First-principles data

- Mo₃Ti₂Se₇Te₃ [P3m1, trigonal]: rev-vdW-DF2 formation energy -0.60 eV/atom
- In2Ag2Sn3 [I4/mmm]: HSE06 (remark: doubtful: it includes the strain energy of another functional's geometry) formation energy 0.08 eV/atom
- Cd₃SbCl₃ [Pm, monoclinic]: PBEsol+D3(BJ) mean electron effective mass 0.18 m_e
- C₂₀H₂₈Se₄ [P1̄, triclinic], lattice parameters set to C₂₀H₂₈S₄ values: r2SCAN+D3(BJ) (remark: doubtful: the cell isn't fully relaxed) computed smallest direct gap 1.082 eV
- Sc₂FeCo₃ [R3̄m, rhombohedral], (0001) biaxial strain, ε = -0.8%: TASK net magnetic moment 0.82 μB/atom
- Nb₃Ir₂PdZnIn₂ [Amm2, orthorhombic]: MACE-MPA-0 (machine-learned potential) lowest optical phonon at the zone centre (negative if imaginary) 55.00 cm⁻¹
- Y₂CoTiO₆ [R3̄, rhombohedral]: vdW-DF-cx (remark: doubtful: it includes the strain energy of another functional's geometry) formation energy -2.99 eV/atom
- CoPt₂Pd [P4/mmm, tetragonal]: MACE-MPA-0 (machine-learned potential) shear modulus (Hill average) 83.54 GPa, Young's modulus (Hill average) 223.2 GPa, elastic constant C11 372.5 GPa, elastic constant C12 125.5 GPa, elastic constant C13 186.0 GPa, elastic constant C33 298.8 GPa
- lead polonide (PbPo) [F4̄3m, cubic]: LDA volume 48.3 Å³/atom; vs expt.: PbPo (Fm-3m): volume = 35.77 Å³/atom (diffraction)
- NiSiP₂ [P4̄m2, tetragonal], (001) biaxial strain, ε = +1%: LDA density of states within about 0.2 eV of the Fermi level 0.413 states/eV per atom, mean Fermi velocity 5.384 10⁵ m/s, energy relative to the unstrained cell 1.012 meV/atom, mean in-plane stress, positive in tension 0.869 GPa
- MnFe₃PtCo [Pmm2, orthorhombic], lattice parameters set to MnFe₃PtPd values: PBEsol spin polarisation near the Fermi level -18.54 %, largest spin moment on one atom 2.919 μB, orbital moment of the most magnetic element 0.003 μB
- BiSbSe₃, ultrathin sheet: LDA computed smallest direct gap 1.015 eV